When tetragonal La2NiOsSi6 [P4mm] is calculated with r2SCAN with spin-orbit coupling, the Fermi-surface-averaged spin splitting in r²SCAN is 59 meV. We ran r²SCAN on tetragonal Sc3Ti2N5 [I4/mmm] and found that its calculated density is 4.74 g/cc, its formation energy with respect to competing phases is 29 meV atom⁻¹, its atomization energy per atom is 6.60 eV/atom and its N(EF) is 0.24 per eV per atom. When rhombohedral Th2SbTe [R-3m] is calculated with GGA-PBEsol, the calculated density is 9.62 g/cc and the N(EF) is 0.80 per eV per atom. We ran anisotropic Eliashberg theory in r2SCAN on cubic Ba2PtH6 [Fm-3m] and found that its superconducting transition temperature from anisotropic Eliashberg theory with the r2SCAN functional is 0.2 K. When monoclinic Nd2TiO2S3 [C2/m] is calculated with r²SCAN (remark: 4f moments left out), the magnetization M is 0.00 μB per atom. We ran r²SCAN on trigonal Li2TeCl6 [P-31m] and found that its computed bandgap energy is 2.83 eV. We ran r²SCAN on Ca2TlIn3 [P3m1] and found that its magnetization M is 0.00 μB per atom. When triclinic MgP2H2F10 [P-1] is calculated with r²SCAN, the magnetization M is 0.00 μB per atom. When orthorhombic nickel monosilicide [Pmmn] is calculated with PET-MAD, harmonic (on a structure that the potential relaxed and DFT didn't), the lowest zone-center optical phonon frequency (MLIP, imaginary shown as negative) is 181 cm-1, the MLIP highest zone-center phonon frequency without the non-analytical correction is 426 cm-1, the lowest phonon frequency at cell-doubling wavevectors from a machine-learning potential (negative if imaginary) is 45 cm-1, the wavenumber of the largest imaginary mode from a machine-learned force field (written as negative, 0 if absent) is 0 cm-1, the highest phonon frequency from a machine-learned interatomic potential is 426 cm-1 and the first moment of the normalised phonon DOS from a machine-learned potential is 247 cm-1. When NiSi (Pnma) is measured, the highest zone-centre phonon is 398 cm⁻¹ (film, Raman scattering at room temperature). We ran r²SCAN on cubic potassium hexabromopalladate and found that its principal EFG component Vzz at Br is 54.81 10²¹ V/m², its ηQ(Br) is 0.00, its ⁷⁹Br NQR frequency is 204.6 MHz and its ⁷⁹Br quadrupolar coupling constant CQ is 409.1 MHz. We ran r²SCAN on monoclinic Se6Br2 [C2] and found that its formation energy per atom is -0.02 eV/atom. When CsScO2 [R3m] is calculated with r²SCAN, the clamped-ion dielectric permittivity ε(∞) is 4.22, the lowest optical phonon frequency ω_opt(Γ) is 64 cm-1, the maximum zone-center phonon frequency with LO-TO splitting is 571 cm-1, the average frequency ω_avg of the polar lattice vibrations is 198 cm-1 and the ionic dielectric constant ε_ion is 19.6. We ran r2SCAN+rVV10 on CsSnCl3 [R3m] and found that its static relative permittivity is 30.7. We ran r2SCAN+rVV10 on CsInSCl2 [Pnma] and found that its formation energy per atom is -1.60 eV/atom. When LaLu5Pd4 [P4/mmm] is calculated with r²SCAN, the calculated density is 10.57 g/cc, the formation energy with respect to competing phases is 31 meV atom⁻¹, the atomization energy per atom is 4.93 eV/atom and the N(EF) is 0.70 per eV per atom. We ran r2SCAN+rVV10 on vacancy-ordered double perovskite cesium hexabromotellurate(IV) and found that its computed Kane energy parameter of the lowest vertical band-to-band transition is 1.68 eV and its computed absorption onset offset E_onset − Eg is 0.28 eV. When cubic ScMgPtGa [F-43m] is calculated with GGA-PBE, the atomic volume is 16.9 Å3/atom. We ran r²SCAN on cubic Li2MgGa [F-43m] and found that its rms Fermi velocity is 9.98 10⁵ m/s. We ran r2SCAN+rVV10 on tetragonal indium monobismuthide [P4/nmm] and found that its formation energy per atom is 0.10 eV/atom. We ran r2SCAN+rVV10 on VO(OH)2 [Pmc21] and found that its calculated density is 3.37 g/cc, its formation energy with respect to competing phases is 7 meV atom⁻¹ and its atomization energy per atom is 4.89 eV/atom. Measurements on VO(OH)2 (duttonite, C2/c) find a density of 3.24 g/cm³ (calculated from X-ray cell). We ran r²SCAN on La3AlS6 [Pnn2] (remark: without LO-TO splitting) and found that its top zone-centre optical mode is 472 cm-1. When orthorhombic Li3Au2I5 [C2221] is calculated with r2SCAN+rVV10, the calculated density is 5.31 g/cc, the formation energy with respect to competing phases is 36 meV atom⁻¹ and the atomization energy per atom is 2.78 eV/atom. When Ba2BiF4 [R3m] is calculated with r2SCAN+rVV10, the magnetization M is 0.00 μB per atom. We ran r²SCAN on MnSb2O4 [P42/mbc] and found that its formation energy per atom is -1.58 eV/atom.